First-principles data

compound	symmetry	functional	V/N [Å³/atom]	experimental value
zinc cyanamide	Cmc2_1, no. 36	DFT-r2SCAN	13.1	ZnCN2 (I-42d): volume = 13.16 Å³/atom (293 K, diffraction)